DFT results

intermetallic PtAu (space group P4/mmm), (110) face, 12.1 Å slab by optB88-vdW (remark: doubtful: it includes the strain energy of another functional's geometry) → E_surf 1.60 J/m^2
Cd8SSe4Te3 (space group P3m1), Au substituting for Cd (site 7 of 8), 12.5% Au by TASK (remark: doubtful) → net magnetic moment of the simulation cell (spin only) 0.017 Bohr magnetons, maximum site-projected spin moment 0.005 Bohr magnetons
ordered PbS₀.₂₅Se₀.₅Te₀.₂₅ (space group Pmmm) by PET-OMat-S (machine-learned potential) → VRH shear modulus G 21.60 GPa, VRH Young's modulus 55.77 GPa, Poisson's ratio (Voigt–Reuss–Hill average) 0.291, polycrystalline P-wave velocity 3.070 km s⁻¹, vt (polycrystal) 1.667 km s⁻¹, elastic-constant Debye temperature TD 177.0 K
intermetallic RuIr (space group P4/mmm), (110) face, 3.8 Å slab by DFT (PBE) → workfunction 5.26 eV
nickel carbide (Ni₃C) (space group R3̄c) by DFT (PBEsol) → calculated electronic band gap 0.00 eV
MoNbS₃Se (space group P3m1) by r²SCAN+D3(BJ) → lattice constant a 3.280 Å, unit-cell edge length c 12.43 Å
GeSSe (space group P-3m1), Hf substituting for Ge (next to 6 S), 1 in 8 by r²SCAN+rVV10 → electronic DOS in a window of about ±0.4 eV centered on the Fermi energy 0.168 states/eV per atom
ordered HgS₀.₆Te₀.₄ (space group Cm), neutral point defect V_S (site 2 of 3), supercell size: 30 atoms by DFT (PBE) → calculated E_LUMO − E_HOMO 0.000 eV
zincblende gallium nitride, (110) face, 11.3 Å slab by WC (remark: doubtful: it includes the strain energy of another functional's geometry) → E_surf 2.01 J/m^2
ordered W₀.₅Mo₀.₅Se₁.₅Te₀.₅ (space group P2/m), atomically thin sheet, 2 layers thick by DFT (LDA) → CBM depth below vacuum 4.33 eV
AuCu3 (space group P-6m2), neutral Au-on-Cu antisite (next to 12 Cu), 36-atom cell, Au-rich by DFT (PBE) (remark: doubtful: it includes the strain energy of another functional's geometry) → formation energy E_f 0.24 eV
γ-NOTa, (001) face, 6.4 Å slab by PET-MAD-S 1.6+D3(BJ) (machine-learned potential) → E_surf 1.36 J/m^2
As₂In₃P (space group Imm2), (100) face, 8.5 Å slab by DFT (PBEsol) → E_surf 0.58 J/m^2
yttrium scandium indium nitride YScInN₃ (space group P3m1), (112̄0) face, 6.6 Å slab by DFT (r2SCAN) (remark: doubtful: it includes the strain energy of another functional's geometry) → E_surf 2.10 J/m^2
titanium niobium germanide TiNbGe₄ (space group Amm2), (010) face, 9.3 Å slab by DFT (r2SCAN) → calculated electronic band gap 0.00 eV
MgO (space group Fm-3m) by PBE+D3 → compression modulus 152 GPa; vs measured: bulk modulus = 163.1 GPa (experimental value quoted from Sinogeikin and Bass)